Computed values

crystal; symmetry; case; observed; theory; remark; result
rhombohedral CdZnSeTe; R3m; -2.4% biaxial strain in the (10-10) plane; -; Stillinger-Weber (force field); -; atomic volume 27.3 Å³/atom
Ga2SeS; P3m1; P3m1 order with 33% unlike pairs; -; r²SCAN; doubtful: it includes the strain energy of another functional's geometry; relative energy taking the P6̄m2 atomic ordering with 33% unlike-species pairs as zero -0.054 meV per atom
orthorhombic SnGeSi₄; C222₁; -; -; PBE; doubtful: it includes the strain energy of another functional's geometry; energy relative to the ordered Imm2 structure -6.756 meV per atom
hexagonal Mg₂ZnO₃; P6̄m2; -; -; r²SCAN; -; "lattice parameter along the a axis 3.475 Å; unit-cell edge length c 12.71 Å; crystallographic density D_x 4.046 g/cm³; average nearest-neighbour interatomic distance 2.007 Å; distance from magnesium to the closest atom in its first coordination shell 2.007 Å; longest Mg–X distance (X = first-shell neighbor) 2.130 Å"
trigonal NbVN₂; P3m1; -1% uniaxial strain along [1-100]; -; PET-MAD-S 1.6 (machine-learned potential); -; atomic volume 11.8 Å³/atom
Li7Mg; P-6m2; +1.6% biaxial strain in the (0001) plane; -; PBEsol; doubtful: the k-mesh, or the interpolation on it, may be too coarse; "strain energy 1.405 meV per atom; direction-averaged in-plane stress σ_ip (positive for tension) 0.546 GPa"
TaS₂; -; freestanding sheet, +1% biaxial strain in its plane; -; r²SCAN; -; WF 6.09 eV
orthorhombic CoAuAg₂; Pmm2; -; -; LAK; -; net magnetic moment μ 0.47 μB/atom
trigonal Ta₃Nb₃C₂N; P3; -; -; LDA; doubtful: it includes the strain energy of another functional's geometry; formation enthalpy -0.86 eV atom⁻¹
orthorhombic Ba₂ScTaO₆; Pmm2; +1.5% uniaxial strain along [100]; unstrained Ba2ScTaO6 (Fm-3m): band gap 4.66 eV (powder, diffuse reflectance); r²SCAN; -; calculated band gap E_g 1.65 eV
monoclinic TaNb₂AsO₁₀; Pm; at 16 GPa; -; PBEsol; -; conduction-band effective mass 0.76 m_0
rhombohedral Cd₂AsBr; R3m; -; -; SevenNet-l3i5+D3(BJ) (machine-learned potential); -; wavenumber of the lowest-lying optical phonon at the Brillouin zone centre (negative if imaginary) 33.53 cm-1